First-principles data

LDA run on ScRh6As4 (P-6m2) finished: density of states N(E) averaged over approximately EF ± 0.4 eV = 0.551 states/eV per atom
mBEEF run on Ni4PtIr3Si8 (Pm), neutral Ir-site vacancy (V_Ir) (next to 4 Ir and 6 Si), calculated in a cell of 32 atoms finished: density of states N(E) averaged over approximately EF ± 0.4 eV = 0.263 states/eV per atom
r2SCAN run on CuAg2SbS4 (I-42m), substitutional Cl impurity at the S site (Cl_S), substituted fraction x = 1/16 finished: substitutional energy = -0.7 eV
PBEsol+DMFT run on FeZn14S6Se9 (P1) finished: largest long-lived d-shell local moment in the paramagnetic state = 3.844 Bohr magnetons, largest instantaneous d-shell magnetic moment = 3.869 Bohr magnetons
HSE06 run on Cu4Pt3 (C2/m), (100) surface, 5.2 Å thick film finished: calculated energy band gap = 0.0 eV
HSEsol run on VRb2F2Cl4 (C2/m) finished: calculated energy band gap = 3.1 eV
LDA run on NbSi (P213), neutral interstitial H (H_i), Si-rich case, periodic cell with 32 atoms (remark: doubtful: it includes the strain energy of another functional's geometry) finished: formation energy E_f = -0.7 eV
HSE06 run on BiLuO4 (P21/c), (001) surface, 7.6 Å thick film finished: calculated direct band gap = 1.762 eV
r2SCAN+SOC run on Ag5Pd2 (C2/c), (001) surface, 11.0 Å thick film finished: E_vac − EF = 4.3 eV
HSEsol run on ZnIrLa (P-6m2), (11-20) surface, 8.6 Å thick film finished: density of states N(E) averaged over approximately EF ± 0.2 eV = 0.384 states/eV per atom
r2SCAN+D3(BJ) run on PVS4 (C2/m), two-dimensional crystal, number of layers: 1 (remark: doubtful) finished: electron affinity χ = 5.7 eV
PET-OMat-S (machine-learned potential) run on Ga8Ni6Mg (R-3), neutral Ni self-interstitial (Ni_i), 30-atom host supercell, chemical potentials taken from the elemental phases finished: formation energy E_f = -0.1 eV
r2SCAN run on β-tungsten diphosphide finished: density of states N(E) averaged over approximately EF ± 0.4 eV = 0.168 states/eV per atom
r2SCAN-L run on InKCs2Br4 (I4/mmm) finished: hole effective mass (harmonic mean over directions) = 0.667 m_e
PBEsol run on W3Rh5 (Amm2), neutral Rh vacancy (site 3 of 3), 32-atom cell finished: density of states N(E) averaged over approximately EF ± 0.4 eV = 0.792 states/eV per atom
PBEsol run on GaRu3Sc4 (R-3m), (10-10) surface, 5.2 Å thick film finished: E_vac − EF = 3.6 eV
r2SCAN run on Pd2La2Ca (P4/mbm), neutral Ca self-interstitial (Ca_i), 30-atom host supercell, chemical potentials taken from the elemental phases finished: formation energy E_f = 2.4 eV
optPBE-vdW run on Bi4Sc5Se (I4/mmm), (001) surface, 14.6 Å thick film finished: E_vac − EF = 4.1 eV
DD-RSH-CAM run on Sb4O5Cl2 (P21/c), substitutional F impurity at the Cl site (F_Cl), substituted fraction x = 1/8 finished: calculated widest gap in the density of states around EF = 4.508 eV, calculated energy separation between the highest filled and lowest empty states = 4.508 eV [measured: Sb4O5Cl2 (P21/c): optical gap 3.38 eV (from a Tauc plot that assumes a direct gap, at an unstated temperature, by diffuse reflectance, on a powder)]
PBEsol run on Ni5Co (P2/m), (001) surface, 6.0 Å thick film finished: density of states N(E) averaged over approximately EF ± 0.2 eV = 1.516 states/eV per atom, near-EF spin polarization = -79.93 %, maximum spin magnetic moment on a single atom = 1.773 Bohr magnetons
r2SCAN run on Mo5WTa6 (C2/m), substitutional Ti impurity at the Mo site (Ti_Mo) (site 3 of 3), substituted fraction x = 1/10 finished: substitutional energy = 0.4 eV
LDA run on Co4Mn3Si (I4/mmm), substitutional As impurity at the Si site (As_Si), substituted fraction x = 1/4 finished: density of states N(E) averaged over approximately EF ± 0.4 eV = 0.717 states/eV per atom, near-EF spin polarization = 56.64 %, cell spin magnetic moment = 52.77 Bohr magnetons, maximum spin magnetic moment on a single atom = 2.869 Bohr magnetons
LDA run on double perovskite strontium aluminum niobate, substitutional Ta impurity at the Nb site (Ta_Nb), substituted fraction x = 1/4 (remark: doubtful: it includes the strain energy of another functional's geometry) finished: substitutional energy = -0.5 eV
HISS run on cubic perovskite strontium ferrate(IV) (Pm-3m) finished: total magnetic moment per atom = 0.8 μ_B/atom [measured: saturation moment per atom 0.7 μB (in a saturating field, 4 K, pulsed-field magnetization along [111])]